Calculated properties

compound, symmetry, case, method, computed Eg [eV], observed
silver tantalate, #167, -, evGW0, 3.96, -
Sr16LaSc31O64, #8, -, r²SCAN, 3.32, -
wurtzstannite copper cadmium germanium sulfide, -, -, HSE, 1.67, "band gap = 2.0 eV (wurtz-stannite, 300 K, average or recommended value)"
Pb2GeTe3, #156, -, HSE, 0.98, -
Zr31GeN32, #221, -, r²SCAN, 0.00, -
scandium(III) telluride, #70, start: HSE06, GW (G0W0 from HSE06), 1.06, -
chalcopyrite AgInS2, I-42d, -, r2SCAN+rVV10, 0.78, "band gap = 1.9 eV (chalcopyrite, direct, at unspecified low temperature, electroreflectance)"
Hf4GeSb7, Pm, -, r²SCAN, 0.00, -
Mg4TeSe3, #160, -, HSE, 2.44, -
P2S7, #14, -, HSE, 2.96, -
MgIn2GeN4, #31, -, evGW0, 2.45, -
α-magnesium sesquicarbide, -, -, HSE, 2.42, -
BiSbTeSe2, #160, -, HSE, 0.73, "BiSbTeSe2 (alloy, R-3m): band gap = 0.16 eV (300 K, onset of infrared transmittance)"
RbK2OCl, #127, -, r2SCAN+rVV10, 1.36, -
SrGa4O7, C2/c, -, DD-r2SCANH with spin-orbit coupling, 6.06, -
pyrite-type CdSe2, #205, -, an optimally tuned hybrid with spin-orbit coupling, 1.69, -